Computed values

PBEsol predicts that the Ti-Ag-Cu-Al compound Ti$_2$AgCuAl$_2$ [P$\bar{6}$m2, #187] has an electron-phonon resistivity at 300 K of 46.1 μΩ-cm.
r²SCAN gives PtPdSe4 [P21/c] (+1.5% biaxial strain in the (001) plane) a calculated minimum direct energy gap of 0.801 eV.
OFR2 gives KNaLiP [R3m] a volume per atom of 25.7 Å^3/atom.
r²SCAN gives the Ba-Mg-Cu compound BaMg$_2$Cu [R3m, #160] (using the BaMg$_2$Au cell parameters) an average nearest-neighbor distance of 2.944 Å and a mean bond length between the Cu site and its 7 nearest neighbours of 2.912 Å.
TPSSh gives CuV$_2$O$_6$ (copper metavanadate) [P$\bar{1}$, #2] a maximum site-projected spin moment of 0.658 μB. When CuV2O6 (P-1) is measured, the ordered moment is 0.7 μB (triclinic, for Cu, 0 K, powder neutron diffraction with NMR extrapolation).
HSE06 gives MgBe$_4$S$_2$Se$_3$ [Imm2, #44] (using the CdBe$_4$S$_2$Se$_3$ cell parameters) a calculated minimum direct energy gap of 3.565 eV.
HISS predicts that the silver zinc indium oxide AgZn$_2$InO$_4$ [I$\bar{4}$2m, #121] has a calculated minimum direct energy gap of 2.054 eV and a hole effective mass (harmonic mean over directions) of 0.906 m0.
r2SCAN+D3(BJ)-ATM+SOC predicts that the Ti-Ta-Mo compound TiTa$_4$Mo [C2/m, #12] (-0.75% uniaxial deformation along [100]) has a volume per atom of 17.2 Å^3/atom.
mTASK predicts that SnFBr [C2/m, #12] (at 8 GPa) (remark: doubtful: differences from other cells or methods may come from unequal k-meshes, smearings or other settings) has a calculated minimum direct energy gap of 3.293 eV.
PBEsol predicts that Rb$_2$TeS$_2$ [Cmc2$_1$, #36] has a min. optical phonon freq. at Γ (imag. as negative) of 50.10 cm^-1.
LDA predicts that Ba4SrO5 [I4/m] has a hole effective mass (harmonic mean over directions) of 0.972 m0.
r2SCAN+D3(BJ) predicts that the beryllium cadmium selenide BeCdSe$_2$ [P$\bar{4}$m2, #115] (biaxially strained by +0.5% in the (001) plane) has a calculated minimum direct energy gap of 2.084 eV.